Computed values

InGaS2, sheet, -1% biaxial strain in its plane by HSE06 hybrid DFT (remark: doubtful) => ionization potential 7.2 eV
HfZrSiN3 (P3m1) by DFT (PBE) => density of states within about 0.2 eV of the Fermi energy 0.335 states/eV per atom
ordered Sn0.2Si0.3Ge0.5 (No. 44), +2% biaxial strain in (001), no Poisson relaxation by GFN1-xTB (tight binding) => energy relative to the unstrained structure 9.227 meV atom⁻¹, mean in-plane stress σ∥ (positive = tensile) 2.818 GPa
cesium fluoride, two-dimensional crystal by DFT (PBEsol) => ionization potential 5.2 eV
CoPS4, sheet by DFT-LDA => theoretical band gap 0.7 eV
GaIn5N6 (No. 156), +2.4% uniaxial deformation along [0001] by SevenNet-0 (machine-learned potential) => cell volume per atom 16 A^3/atom
YTiAl2O6 (No. 146) by r2SCAN meta-GGA => crystal density 4.634 g/cm^3, average nearest-neighbor distance 1.952 Å, lattice parameter a 5.167 Å, lattice parameter c 13.33 Å, mean bond length between the Ti site and its 6 nearest neighbours 2.048 Å
ordered Mg0.4Zn0.6O (No. 160), -2.4% (0001) biaxial strain by rigid-ion Morse (force field) => energy relative to the unstrained structure 10.47 meV atom⁻¹, mean in-plane stress σ∥ (positive = tensile) -6.045 GPa
VSn4S9Se (No. 156), -1.2% (0001) biaxial strain by PBE+D3(BJ) => magnetization M 0.1 μ_B/atom
Y2InGaS6 (P-6m2) by MACE-MPA-0 (machine-learned potential) => GH 16.03 GPa, Young's modulus (Voigt–Reuss–Hill average) 44.56 GPa, elastic stiffness constant C11 81.76 GPa, elastic stiffness constant C12 64.98 GPa, elastic stiffness constant C13 56.38 GPa, elastic stiffness constant C33 87.37 GPa
GaSe, sheet, +1.5% biaxial strain in its plane by vdW-DF2 => energy relative to the unstrained structure 3.413 meV atom⁻¹, average in-plane stress (tensile positive) 1.023 N/m
rutile titanium dioxide (No. 136), -1.2% (001) biaxial strain by Buckingham (force field) => energy relative to the unstrained structure 4.245 meV atom⁻¹, mean in-plane stress σ∥ (positive = tensile) -5.695 GPa
ordered Mg0.5Zn0.5O (No. 31), -1.5% uniaxial deformation along [001] by MACE-MPA-0 (machine-learned potential) => energy relative to the unstrained structure 1.042 meV atom⁻¹, uniaxial stress (tension positive) -1.754 GPa
monoclinic HfO2 (P21/c) by DFT (PBE) => cell volume per atom 12 A^3/atom; vs observed: volume = 11.53 Å³/atom (diffraction)
tungsten dioxide (No. 14) by LAK => density of states within about 0.4 eV of the Fermi energy 0.132 states/eV per atom
ordered Sn0.25Ge0.25Si0.5O2 (No. 156) by SCAN => hole conductivity effective mass (directional harmonic mean) 2.186 m_e
molybdenum ditelluride, two-dimensional crystal, biaxial in-plane strain ε = +3% by DFT-LDA (remark: doubtful) => density of states within about 0.2 eV of the Fermi energy 0.249 states/eV per atom
Sc2ZnSiO6 (P21/c), +1.5% shear strain between [100] and [010] by SevenNet-0+D3(BJ) (machine-learned potential) => energy relative to the unstrained structure 0.535 meV atom⁻¹, τ_shear 1.156 GPa
hcp Ag (P63/mmc), -1.5% biaxial strain in the (11-20) plane by SevenNet-0 (machine-learned potential) => cell volume per atom 18 A^3/atom; vs observed: unstrained Ag (P63/mmc): volume = 17.81 Å³/atom (diffraction)
ordered Sr0.5Ca0.5RuO3 (No. 38), -3% uniaxial deformation along [010] by DFT (PBEsol) => lattice parameter a 7.336 Å, lattice constant b 3.085 Å, lattice parameter c 9.929 Å, crystal density 6.293 g/cm^3, average nearest-neighbor distance 2.061 Å, shortest O–neighbor distance in the first coordination shell 1.939 Å
W2MoO9 (No. 65), +1.5% uniaxial deformation along [010] by PET-OMat-S (machine-learned potential) => cell volume per atom 16 A^3/atom
ScGa3O6 (No. 8) by DFT (PBE) => cell volume per atom 11 A^3/atom
Ga2SeS, sheet by DFT-LDA => hole conductivity effective mass (directional harmonic mean) 2.698 m_e
TiBiFe2O6 (No. 146) by CHGNet 0.3.0 (machine-learned potential) (remark: without LO-TO splitting) => highest-frequency Γ mode without LO–TO splitting 587 1/cm
Al2Mo (No. 164) by PET-OMAD-S (machine-learned potential) (remark: without LO-TO splitting) => highest-frequency Γ mode without LO–TO splitting 433 1/cm
Hg2ZnSe2Te (Immm) by PET-OMat-S (machine-learned potential) => formation enthalpy -0.1 eV atom⁻¹
alpha-cristobalite SiO2 (P41212) by PBE0@PBE => theoretical band gap 8.1 eV; vs observed: SiO2 (quartz, P3121): band gap = 9.0 eV (approximate)
Sc4GeAlC2 (No. 187) by PET-OMat-S (machine-learned potential) => cell volume per atom 17 A^3/atom
romarchite (tin monoxide), +0.8% (001) biaxial strain by PBE+D3(BJ) => lattice parameter a 3.868 Å, lattice parameter c 4.723 Å, crystal density 6.331 g/cm^3, average nearest-neighbor distance 2.251 Å, shortest Sn–neighbor distance in the first coordination shell 2.251 Å, distance from Sn to its farthest first-shell neighbor 2.251 Å; vs observed: unstrained SnO (B10 type, P4/nmm): a = 3.81, c = 4.82 Å; unstrained SnO (P4/nmm): density = 6.45 g/cm³ (given as specific gravity)
Ti2MnRh (P4/mmm) by PET-OMat-S (machine-learned potential) (remark: without LO-TO splitting) => highest-frequency Γ mode without LO–TO splitting 357 1/cm
Ga2AlPAs2 (No. 8), +2% biaxial strain in (001), no Poisson relaxation by SCAN => theoretical minimum direct band gap 1.383 eV
Ga4Al3As7 (Cm) by MACE-MPA-0 (machine-learned potential) => cell volume per atom 24 A^3/atom